Simulation summary

crystal & space group & system & theory & remark & result & lab value \\
\hline
monoclinic InGaSc4N6 (indium gallium scandium nitride) & Cm & - & HSE06 hybrid DFT & - & theoretical minimum vertical band gap 2.634 eV & - \\
tetragonal BeCd3S4 (beryllium cadmium sulfide) & I-42m & - & evGW0@PBEsol & - & theoretical bandgap energy 2.75 eV & - \\
rhombohedral Sr2CuGa intermetallic & R3m & - & GGA-PBEsol & - & wavenumber of the lowest-lying optical phonon at the Brillouin zone centre (negative if imaginary) 73.59 cm^-1; ρab (phonon-limited, 300 K) 46.55 μΩ·cm; ρc (phonon-limited, 300 K) 46.67 μΩ·cm; electron-phonon interaction constant lambda 0.385; mean free path of electrons at 300 K 7.240 nm & - \\
orthorhombic ordered AlP0.5As0.5 & Pmc21 & P = 2 GPa & TM & - & theoretical minimum vertical band gap 1.812 eV & - \\
PtTe2 & P-3m1 & +1.5% shear strain between [1-100] and [11-20] & HSE06 hybrid DFT & - & theoretical bandgap energy 0.00 eV & PtTe2 (1T monolayer, P-3m1): band gap 0.51 eV (monolayer, film, scanning tunneling spectroscopy) \\
monoclinic CaYIr2Al intermetallic & C2 & - & r2SCAN meta-GGA & - & theoretical bandgap energy 0.00 eV & - \\
triclinic HfNbSn2S4Se4 & P-1 & - & rVV10 & doubtful: the cell and its end members may not have kept one structure & HfSnS2Se2–NbSnS2Se2 mixing energy (C2/m endmembers as reference) 1.096 meV per atom & - \\
rhombohedral CsOsF6 (cesium osmium fluoride) & R-3m & - & PBEsol+U & - & maximum local spin moment 2.167 Bohr magnetons & - \\
rhombohedral ordered InAs0.75Sb0.25 & R3m & - & PBEsol+D3(BJ) & - & theoretical bandgap energy 0.00 eV & - \\
rock-salt SnSe & Fm-3m & -4.5% uniaxial strain along [111] & optPBE-vdW & without LO-TO splitting & highest phonon wavenumber at q = 0 (without LO–TO splitting) 44 cm^-1 & - \\
orthorhombic ordered Ge0.25Si0.75 & Cmcm & under biaxial strain of -2.25% in the (001) plane & r2SCAN meta-GGA & - & unit cell dimension a 7.591 Å; unit cell dimension b 10.72 Å; unit cell dimension c 3.930 Å; mass density 3.257 g/cm³; mean NN distance 2.326 Å; minimum first-shell distance around Si 2.313 Å & - \\
tetragonal Hf4PtPd intermetallic & P4/mmm & ε_[001] = -2.4%, uniaxial & DFT-LDA & - & theoretical bandgap energy 0.00 eV & - \\
hexagonal Ga2S3 & - & - & r2SCAN meta-GGA & without LO-TO splitting & highest phonon wavenumber at q = 0 (without LO–TO splitting) 406 cm^-1 & Ga2S3 (Cc): highest zone-centre phonon 407 cm⁻¹ (powder, Raman scattering) \\
monoclinic Cu2AuAg6Sn3 intermetallic & C2/m & - & PET-OMAD-S (machine-learned potential) & - & arithmetic mean of the Voigt and Reuss shear moduli 19.24 GPa; modulus of elasticity (Hill average) 54.12 GPa; maximum phonon frequency at Γ (simulation cell) 170.4 cm^-1; Poisson's ratio from the Hill-averaged bulk and shear moduli 0.406; vL (polycrystal) 3.387 km s⁻¹; polycrystalline shear wave velocity 1.347 km s⁻¹ & - \\
trigonal In2GaN3 (indium gallium nitride) & P3m1 & - & r2SCAN meta-GGA & doubtful: two programs disagree under PBEsol & ΔEf -0.20 eV/atom & - \\
monoclinic BiSb3Te6 & Pm & - & rVV10 & - & unit cell dimension a 7.653 Å; unit cell dimension b 4.414 Å; unit cell dimension c 10.59 Å; mass density 6.410 g/cm³; mean NN distance 3.082 Å; lattice parameter β (conventional cell) 103.9 deg & - \\